DFT results

Crystal  Symmetry  Case  Functional  Remark  Result  experimental value
rutile SnO2  P42/mnm  (100) surface, 12.1 Å film  DFT (PBE)  -  calculated direct gap E$_g$,dir 1.303 eV  bulk SnO2 (rutile, P42/mnm): band gap = 3.8 eV (powder, UV-vis-NIR diffuse reflectance)
Hf2Au  -  (110) film, about 9 Å thick, with Zn for the outermost Au  r2SCAN meta-GGA  -  work function 4.1 eV  -
MgZnO$_2$  Cm  Y$_{\mathrm{Mg}}$ (site 1 of 2), 1-in-9 replacement  r2SCAN meta-GGA  -  unit cell dimension a 5.706 Å; b-axis length 9.873 Å; c lattice constant 5.211 Å; mean distance between the dopant and its 4 nearest neighbours 2.141 Å; change in cell volume per atom 3.493 %  -
hexagonal WC  P-6m2  Mo substituting for W, 5.56% Mo  DFT (PBE)  -  unit cell dimension a 2.920 Å; c lattice constant 2.845 Å; mean distance between the dopant and its 6 nearest neighbours 2.209 Å; change in cell volume per atom -0.060 %  -
beta-cristobalite SiO$_2$  I-42d  (110) surface, 10.6-Å-thick slab  r2SCAN meta-GGA  -  VBM depth below vacuum 8.4 eV  SiO2 (amorphous): ionisation energy = 9.4 eV
Ni$_2$PAs  P-6m2  -  DFT (PBEsol)  -  lowest optical-branch frequency at the BZ center (negative for an imaginary mode) 111.3 1/cm  -
CaCd2C3N6  C2/m  (010) surface, 5.3 Å film  PBE0@PBE  -  calculated direct gap E$_g$,dir 4.447 eV  -
TiTaC  -  film with its surfaces parallel to the (11-20) planes, with a thickness of about 9 Å  DFT (PBEsol)  -  unit cell dimension a 4.881 Å; b-axis length 5.287 Å; avg. NN distance r$_{NN}$ 2.079 Å; vertical height h between the lowest and highest atoms 7.535 Å  -
HfTiS$_4$  P-3m1  Sb$_{\mathrm{Hf}}$, 25% Sb doping  vdW-DF2  doubtful: the moment doesn't fit the electron count, so bands are partly filled on this k-mesh  net spin magnetisation per cell 0.553 μ_B; highest spin moment of any atom 0.079 μ_B  -
Si$_4$CGe$_3$  P1  B$_{\mathrm{C}}$, 1-in-4 replacement  GFN1-xTB (tight binding)  -  average DOS within approximately ±0.4 eV of the Fermi level 0.145 states/eV per atom  -
Nb$_2$C  -  film with its surfaces parallel to the (100) planes, about 11 Å thick, with tungsten in place of the outermost niobium  DFT-LDA  -  average DOS within approximately ±0.2 eV of the Fermi level 0.603 states/eV per atom  -
LiAgSe  P2$_1$  -  PET-OMat-S (machine-learned potential)  -  average volume per atom 19 Å^3/atom  -
SrGaSiH  P3m1  -  DFT (PBE)  -  calculated E$_g$ 0.5 eV  -
Zn$_3$Si$_2$GeN$_6$  C2/m  -  r2SCAN meta-GGA  doubtful: it includes the strain energy of another functional's geometry  ZnSiN$_2$–ZnGeN$_2$ mixing energy (R-3m endmembers as reference) 12.56 meV atom⁻¹  -
CoNiCu  I4mm  -  EAM (force field)  without LO-TO splitting  maximum zone-center phonon frequency (no LO-TO splitting) 270 1/cm  -
ScGa$_2$AlO$_6$  R3  V$_{\mathrm{Ga}}$ (q = 0) (site 1 of 2), 40-atom cell, chemical potentials of the pure elements  revPBE  doubtful: it includes the strain energy of another functional's geometry  defect formation energy 8.5 eV  -